DFT results

Crystal & Symmetry & Case & Functional & Remark & Result & experimental value \\
\hline
CeMg2Si2 & P4/mmm & Sr substituting for Ce, doped with 25% strontium & DFT-PBEsol & - & lattice parameter a 4.216 Å; c 5.790 Å; ⟨d_NN⟩ (dopant site, 16-fold coordination) 3.411 Å; change in cell volume per atom 2.494 % & - \\
ordered Ge2.5Si4.5C & Pmm2 & As substituting for Ge (next to 1 C), 1-in-20 replacement & DFT-r2SCAN & - & lattice parameter a 3.734 Å; b 14.95 Å; c 5.235 Å; mean dopant–nearest-neighbour distance 2.033 Å; change in cell volume per atom 0.013 % & - \\
orthorhombic InS & Pnnm & Nb substituting for In, 1-in-16 replacement & DFT-PBEsol & - & lattice parameter a 3.933 Å; b 11.37 Å; c 3.927 Å; ⟨d_NN⟩ (dopant site, 4-fold coordination) 2.458 Å; change in cell volume per atom -4.801 % & - \\
Ba3Nb2O9Sc & P-3m1 & - & DFT-r2SCAN & - & lattice parameter a 5.818 Å; c 7.128 Å & - \\
Al2GaP3 & P21 & - & DFT-r2SCAN & - & lattice parameter a 3.860 Å; b 6.350 Å; c 10.21 Å & - \\
NbS5Se5W4 & Cm & - & r²SCAN+D3(BJ) & - & lattice parameter a 12.71 Å; b 3.272 Å; c 14.68 Å; D_calc 7.877 g/cm³; nearest-neighbor distance averaged over all atoms 2.444 Å; lattice angle β of the conventional cell 107.2 degrees & - \\
F8Ni2Pt & C2/m & - & DFT-HSE06 & not the ground state & lattice parameter a 9.303 Å; b 6.778 Å; c 4.185 Å; D_calc 5.847 g/cm³; nearest-neighbor distance averaged over all atoms 1.947 Å; lattice angle β of the conventional cell 91.71 degrees & - \\
LaCo2B2 & I4/mmm & - & DFT-r2SCAN & - & lattice parameter a 3.583 Å; c 10.26 Å & a = 3.61, c = 10.2 Å (ThCr2Si2 type, polycrystal, powder X-ray diffraction) \\
Zn3WN4 & Pmn21 & P substituting for N (site 3 of 3), 12.5% P & DFT-HSE06 & - & lattice parameter a 6.708 Å; b 5.809 Å; c 5.421 Å; ⟨d_NN⟩ (dopant site, 4-fold coordination) 2.324 Å; change in cell volume per atom 7.386 % & - \\
Br2FeH4O2 & C2/m & - & DFT-r2SCAN & - & lattice parameter a 7.653 Å; b 8.922 Å; c 3.795 Å & - \\
S5TeZn6 & C2 & - & DFT-r2SCAN & - & lattice parameter a 12.31 Å; b 5.506 Å; c 7.798 Å & - \\
Al9NbTiW & Cm & - & DFT-r2SCAN & - & lattice parameter a 9.275 Å; b 3.805 Å; c 11.40 Å & - \\
Fe2SnU2 & P4/mbm & - & DFT-r2SCAN & - & lattice parameter a 7.245 Å; c 3.324 Å & a = 7.296 Å (X-ray diffraction) \\
TiRhCuSn & F-43m & - & DFT-r2SCAN & - & lattice parameter a 6.261 Å; D_calc 9.014 g/cm³; nearest-neighbor distance averaged over all atoms 2.711 Å; shortest nearest-neighbor distance 2.711 Å & - \\
AgPd3Zn & C2/m & Au substituting for Ag, 1-in-6 replacement & DFT-r2SCAN & - & lattice parameter a 14.79 Å; b 2.881 Å; c 7.272 Å; ⟨d_NN⟩ (dopant site, 12-fold coordination) 2.845 Å; change in cell volume per atom 0.064 % & - \\
Ba5Mg4Ga & P4/mmm & - & DFT-r2SCAN & - & lattice parameter a 4.248 Å; c 22.23 Å; D_calc 3.533 g/cm³; nearest-neighbor distance averaged over all atoms 3.708 Å; shortest nearest-neighbor distance 3.562 Å & - \\